Simulation summary

- orthorhombic Ag3Cu4Pt (space group Pmm2): PET-OMat-S (machine-learned potential) bulk modulus 127 GPa
- CsCl-type MoTa: HSE formation energy -0.2 eV per atom
- monoclinic Ge2Pu (space group C2/c), +2.25% uniaxial deformation along [001]: HSE magnetic moment 0.0 μB per atom
- Hg3Zn4S3Te4 (space group R3m): Stillinger-Weber (force field) elastic constant C44 19.47 GPa, Poisson's ratio (Hill average) 0.357, longitudinal speed of sound in a polycrystal 3.888 km/s, transverse speed of sound in a polycrystal 1.833 km/s, elastic Debye temperature 206.3 K
- trigonal Al5As3InP3 (space group P3m1), -0.75% uniaxial deformation along [11-20]: GGA-PBEsol volume 22 Å³ per atom
- C16H12N8Se2 (space group P-1): DFT-LDA (remark: doubtful: it includes the strain energy of another functional's geometry) formation energy 0.0 eV per atom
- tetragonal Fe7Pb (space group I4/mmm): r²SCAN volume 13 Å³ per atom
- monoclinic PtS2Se2V (space group Pm), in the TaPtS2Se2 lattice: r2SCAN+D3(BJ) magnetic moment 0.2 μB per atom
- rhombohedral C2F6O6S2Zn (space group R-3): r2SCAN+D3(BJ) formation energy -1.6 eV per atom
- tetragonal Ir6NiRu (space group P4/mmm): r²SCAN density of states within about 0.2 eV of the Fermi level 0.982 states/eV per atom, shear modulus (Hill average) 212.0 GPa, Young's modulus (Hill average) 529.5 GPa, elastic constant C11 577.1 GPa, elastic constant C12 241.7 GPa, elastic constant C13 238.1 GPa
- orthorhombic AgLaNSn (space group Cmcm): SevenNet-l3i5 (machine-learned potential) formation energy -0.3 eV per atom
- Cd4Pd2GaAl (space group P-6m2), -2.4% biaxial strain in the (0001) plane: GGA-PBEsol volume 18 Å³ per atom
- cubic TaZn2 (space group Fd-3m): HSE volume 15 Å³ per atom
- monoclinic C4HN5 (space group P21/c), +1.6% (010) biaxial strain: rVV10 volume 12 Å³ per atom; vs experiment: unstrained C4HN5 (P21/c): volume = 12.72 Å³/atom (200 K, diffraction)
- PdCo4 (space group C2/m): SevenNet-l3i5 (machine-learned potential) shear modulus (Hill average) 67.62 GPa, Young's modulus (Hill average) 178.6 GPa, Poisson's ratio (Hill average) 0.321, longitudinal speed of sound in a polycrystal 5.207 km/s, transverse speed of sound in a polycrystal 2.675 km/s, elastic Debye temperature 389.3 K
- orthorhombic AgLaNTi (space group Cmcm): GGA-PBEsol volume 18 Å³ per atom
- C6H10O3 (space group P32): PET-OMat-S+D3(BJ) (machine-learned potential) volume 8 Å³ per atom; vs experiment: volume = 8.81 Å³/atom (180 K, diffraction)
- hexagonal SZn, +3% (11-20) biaxial strain: HSE computed smallest direct gap 2.975 eV; vs experiment: unstrained SZn (2H, P63mc): band gap = 3.91 eV (2 K, gap at Gamma)
- KInPo (space group P21/m): PET-MAD-S 1.6 (machine-learned potential) volume 39 Å³ per atom
- hexagonal B2CaPt6 (space group P6/mmm): PBEsol+SOC density of states within about 0.2 eV of the Fermi level 0.311 states/eV per atom
- orthorhombic Hf2MoN2Ti (space group Amm2): r²SCAN density of states within about 0.2 eV of the Fermi level 0.486 states/eV per atom
- Pb3SrTa2O9 (space group P-3m1): r²SCAN formation energy -2.4 eV per atom
- orthorhombic Si2Ti3Zr (space group Fmm2): GGA-PBEsol formation energy -0.7 eV per atom
- TaNb4As5 (space group R-3m), at 6 GPa: rev-vdW-DF2 density of states within about 0.2 eV of the Fermi level 0.858 states/eV per atom
- D022 Pt3V (space group I4/mmm), -2% uniaxial deformation along [001]: GGA-PBEsol computed band gap 0.0 eV
- cubic F6TiZn (space group Fm-3m), at 16 gigapascals: LC-ωPBE computed band gap 12.0 eV
- tetragonal Ca4Hf3O10 (space group I4/mmm): GGA-PBEsol (remark: without LO-TO splitting) highest zone-center phonon 816 cm⁻¹
- tetragonal Br4CsH2K (space group I422): PET-MAD-S 1.6 (machine-learned potential) volume 32 Å³ per atom
- trigonal Hg6Mg2S5Se3 (space group P3m1), -1.2% (11-20) biaxial strain: r²SCAN volume 26 Å³ per atom
- Ga2AlN2P (space group Imm2): revPBE0 computed band gap 1.9 eV
- trigonal Se10W4Zr (space group P-3m1), in the ZrTi4Se10 lattice: r2SCAN+rVV10 mean distance to the nearest neighbour 2.595 Å, mean distance from the W site to its 6 nearest neighbours 2.580 Å
- orthorhombic Ag3Ba2Sn3SrY3 (space group Imm2), -2% (100) biaxial strain: HSE computed band gap 0.0 eV